We ran HSE06 on chalcopyrite AgGaS₂ in I-42d, no. 122 (under uniaxial strain of +1.5% in the [001] direction, other dimensions fixed) (remark: without LO-TO splitting) and found that its ω_max(Γ) is 355 cm^-1. As measured, unstrained AgGaS2 (I-42d) has a highest zone-centre phonon of 368.3 cm⁻¹ (E(TO) mode).
We ran PBEsol on Cs2TiF6 in P-3m1 (remark: doubtful: two programs disagree under PBEsol; without LO-TO splitting) and found that its ω_max(Γ) is 577 cm^-1.
When BaHg₃La₂ in P4/mmm, no. 123 is calculated with WC, the DOS within ~0.2 eV of EF is 1.011 states/eV per atom.
We ran HSE06 on Ga₄La₄O₄S₅Se₃ in Pm, no. 6 and found that its computed energy gap is 2.88 eV.